Simulation summary

According to r2SCAN, Cu4Zr2Se3S3 (Cm) (-3% biaxial strain in the (001) plane) has a volume of 19 A^3/atom. At the HSE06 level, Mo2SSe2Te3W (Cm) shows a calculated VBM–CBM gap of 1.4 eV. According to HSE06, NbO4Ti (Cmmm) has a DOS within ~0.4 eV of EF of 0.311 states/eV per atom. At the PBEsol level, CdSeSnTe (R3m) shows a volume of 35 A^3/atom. At the HSE06 level, WNb4 (C2/m) shows a DOS within ~0.2 eV of EF of 0.941 states/eV per atom. According to HSE06, Br4ORbV (C2) has a Hill shear modulus of 2.49 GPa, an E_VRH of 6.21 GPa, a ν_VRH of 0.247, a longitudinal sound speed in the polycrystalline material of 1.488 km s⁻¹, a transverse acoustic velocity vT in polycrystalline form of 0.862 km s⁻¹ and a θD from the mean sound velocity of 88.42 K. According to PET-MAD-S 1.6 (machine-learned potential), ZrAuAg2 (Pmm2) (remark: doubtful: it relaxed to a cell whose proportions differ from the given one's by over 8%) has an E_form of -0.2 eV atom⁻¹. According to HSEsol, MgRh2Zn (Fm-3m) has a volume of 14 A^3/atom. According to MS2, AuMgZn2 (P4/mmm) (remark: doubtful: it includes the strain energy of another functional's geometry) has an E_form of -0.2 eV atom⁻¹. Measurements on unstrained CFKO3Sr (P-6m2) find a volume of 16.07 Å³/atom (293 K, diffraction). According to r2SCAN, CFKO3Sr (P-6m2) (-2% biaxial strain in the (0001) plane) has a volume of 16 A^3/atom. Experimentally, unstrained HfO2 (phase not stated) has an electronic permittivity of 4 (refractive index squared) and a refractive index of 1.95 (infrared). According to r2SCAN, cotunnite HfO2 (-2.4% biaxial strain in the (001) plane) has a wavenumber of the lowest-lying optical phonon at the Brillouin zone centre (negative if imaginary) of 85.60 1/cm, an ε∞ (isotropic average) of 5.315 and a n∞ (orientational average) of 2.305. At the DD-PBE0 level, CsO6TaTe (P312) shows a calculated VBM–CBM gap of 5.3 eV. According to vdW-DF-cx, Te6TiZr2 (R-3) has a DOS within ~0.4 eV of EF of 0.468 states/eV per atom. According to WC, HfNbCGa (P63mc) has a DOS within ~0.2 eV of EF of 0.278 states/eV per atom. According to PBEsol, CsCl-type RuTi has a DOS within ~0.2 eV of EF of 0.263 states/eV per atom, a Fermi-surface average of vF of 6.892 10⁵ m/s, a Hill shear modulus of 117.2 GPa, an E_VRH of 301.6 GPa, an elastic constant C11 of 452.4 GPa and an elastic constant C12 of 126.4 GPa. According to r²SCAN+rVV10, Cd5MgS6 (Cm) (-3.6% biaxial strain in the (010) plane) has an elastic strain energy of 16.59 meV/atom and a mean in-plane stress (negative in compression) of -2.904 GPa. According to optB88-vdW, Li4S4Ti (I-42m) (remark: without LO-TO splitting) has an ω_max(Γ) of 494 1/cm. According to LDA, CrNbTa (Imma) has a calculated VBM–CBM gap of 0.0 eV. As measured, Ti (P63/mmc) has a volume of 17.66 Å³/atom (diffraction). According to HSE12s+SOC, α-Ti (P6_3/mmc) has a volume of 17 A^3/atom. At the PET-OMAD-S (machine-learned potential) level, AlIn3P3Sb (Pm) shows a bulk modulus B of 60 GPa. At the HISS level, ZrSn3Se8 (R-3m) shows a calculated VBM–CBM gap of 0.8 eV. At the HISS level, MnAlSn (I4mm) shows a calculated smallest valence-to-conduction band gap at the same k-point of 2.154 eV, a hole eff. mass (directional harmonic avg.) of 0.925 m0, a Hill shear modulus of 102.2 GPa, an E_VRH of 249.2 GPa, an elastic constant C11 of 260.6 GPa and an elastic constant C12 of 80.27 GPa. According to r²SCAN+SOC, Pd5PtTa4 (Cmmm) has a volume of 16 A^3/atom. According to HSE06+D3(BJ), F8MgO2V2 (C2/m) has an E_form of -2.9 eV atom⁻¹. According to SevenNet-0 (machine-learned potential), Ni2O7PbSn2 (I4/mmm) (on the lattice of BaNi2Sn2O7) has a wavenumber of the lowest-lying optical phonon at the Brillouin zone centre (negative if imaginary) of -76.66 1/cm. According to rVV10, Ti2SnAsTe2 (P-4m2) has a wavenumber of the lowest-lying optical phonon at the Brillouin zone centre (negative if imaginary) of 67.74 1/cm. According to r2SCAN, Cu5NiPt2 (I4/mmm) (-2% biaxial strain in the (100) plane) has a volume of 12 A^3/atom. According to PBEsol, MgTe (F-43m) (-1.2% uniaxial strain along [001]) has an elastic strain energy of 0.291 meV/atom and a uniaxial stress σ (positive in tension) of -0.228 GPa. As measured, SSeZr (P-3m1) has a band gap of 1.46 eV (single crystal, n-type, approximate). According to vdW-DF, SSeZr (P3m1) (+1% biaxial strain in the (0001) plane) has a calculated VBM–CBM gap of 0.9 eV. Measurements on unstrained Mg2O4Si (forsterite, Pnma) find a density of 3.21 g/cm³ (given as specific gravity). According to r2SCAN, Mg2O4Si (P-3m1) (+2.4% uniaxial strain along [1-100]) has a lattice parameter a of 6.032 Å, a lattice constant c of 4.765 Å, a volumetric mass density of 3.165 g/cc, an average nearest-neighbor distance ⟨dNN⟩ of 1.768 Å, a shortest O–neighbor distance in the first coordination shell of 1.615 Å and a distance from O to its farthest first-shell neighbor of 1.656 Å. According to PBEsol, Zr2MoSi6 (C222) has a wavenumber of the lowest-lying optical phonon at the Brillouin zone centre (negative if imaginary) of 118.8 1/cm, an e-ph coupling constant of 0.253 and a 300 K electron mean free path of 12.66 nm. At the PBEsol level, monoclinic wolframite-type CuO4W (P2/c) (+2% biaxial strain in the (010) plane) (remark: not the ground state; doubtful: two programs disagree under PBEsol) shows a DOS within ~0.4 eV of EF of 0.286 states/eV per atom, a spin polarization around the Fermi energy of -29.18 % and a mean in-plane stress (negative in compression) of 3.287 GPa.